Simulation summary

## K3Sr7V3O12(SO4)3F2 (P3)
HSE06 hybrid DFT results
net spin moment: 0.00 Bohr magnetons per atom

## ArSe2 (R-3)
r2SCAN+rVV10 results
volume: 40.7 Å³ per atom

## ZnMn3Te4 (P-3m1)
r2SCAN+rVV10 results
volume: 29.5 Å³ per atom

## Fe4Ta2O9 (C2)
r2SCAN+U+rVV10 results
maximum magnetic moment on an individual atom: 3.44 Bohr magnetons
Js: 0.00 T
energy by which FM order is favored over the best competing order: -13 meV per magnetic atom

## Y2Cr2S5 (P21/m)
r2SCAN+rVV10 results
crystal density: 4.05 g/cm^3
signed distance to the hull of all other phases (positive above): 97 meV/atom
atomization energy per atom: 5.16 eV/atom

## TmPt5 (F-43m)
r2SCAN meta-GGA results
remark: 4f moments left out
net spin moment: 0.00 Bohr magnetons per atom

## Be17P7N3S2 (P321)
r2SCAN meta-GGA results
formation enthalpy: -0.52 eV/atom

## CoPd7Ga4 (Pm)
DFT-LDA results
crystal density: 11.07 g/cm^3
signed distance to the hull of all other phases (positive above): 55 meV/atom
Fermi-level density of states: 0.41 per eV per atom

## Li2Mn2GaTe5 (P21)
r2SCAN meta-GGA results
compression modulus: 29 GPa

## TiFeAs2 (P-3m1)
r2SCAN meta-GGA results
stabilisation energy of spiral magnetic order with respect to the lowest-energy collinear order: 0.0 meV per magnetic atom
spin-spiral rotation angle per unit length: 0 ° per nm
canting angle from collinear alignment of the spin spiral's closest spins that rotate relative to each other: 0.00 degrees

## AlV8N9 (R-3m)
r2SCAN meta-GGA results
crystal density: 6.12 g/cm^3
signed distance to the hull of all other phases (positive above): 39 meV/atom
atomization energy per atom: 6.02 eV/atom
Fermi-level density of states: 0.08 per eV per atom

## CuAuCrO5 (I4/mmm)
r2SCAN+U results
crystal density: 5.74 g/cm^3
signed distance to the hull of all other phases (positive above): 253 meV/atom

## Ni2InGaO5 (P2)
r2SCAN+U results
crystal density: 6.53 g/cm^3
signed distance to the hull of all other phases (positive above): 63 meV/atom

## PbSn3Se4(310) (Pm-3m)
r2SCAN+rVV10 results
surface energy: 0.36 J m⁻²

## Mn2VS4 (I4/mmm)
r2SCAN+rVV10 results
maximum magnetic moment on an individual atom: 3.96 Bohr magnetons
Js: 0.00 T
absolute spin polarisation at the Fermi level: 0.00 %
energy by which FM order is favored over the best competing order: -23 meV per magnetic atom

## BaNi6Cr6GeO18 (R-3), (3-1-21) surface
r2SCAN meta-GGA results
surface energy: 1.41 J m⁻²

## BiRuO5 (P1)
r2SCAN+rVV10 results
remark: the magnetic order is undecided
maximum magnetic moment on an individual atom: 1.30 Bohr magnetons
Js: 0.00 T
energy by which FM order is favored over the best competing order: -98 meV per magnetic atom

## Ti4Mn2O (Fd-3m), j: 0.95, double counting: fixed, bands: pbesol, kelvin: 600
PBEsol+DMFT at 600 K with J = 0.95 eV and a fixed double counting results
share of the density of states projected onto magnetic ions at the poorer gap edge in dynamical mean-field theory (0 if there is no gap or a wide band sets it): 0.00 %

## Ga3O2N (Cmce)
r2SCAN meta-GGA results
computed smallest valence-to-conduction band separation at the same k-point: 2.24 eV

## MgOs2O6 (Pbcn)
r2SCAN meta-GGA results
net spin moment: 0.00 Bohr magnetons per atom

## Co3RhSi2 (R-3m)
r2SCAN meta-GGA results
remark: the magnetic order is undecided
net spin moment: 0.00 Bohr magnetons per atom

## Hf2NbFe (P4/nmm)
r2SCAN meta-GGA results
volume: 17.9 Å³ per atom

## Rb2Ni(SO4)2·6H2O (P21/c)
r2SCAN meta-GGA results
volume: 10.8 Å³ per atom
experiment: volume 10.93 Å³/atom (293 K, diffraction)

## ScTi9N9 (P-1)
r2SCAN meta-GGA results
formation enthalpy: -1.90 eV/atom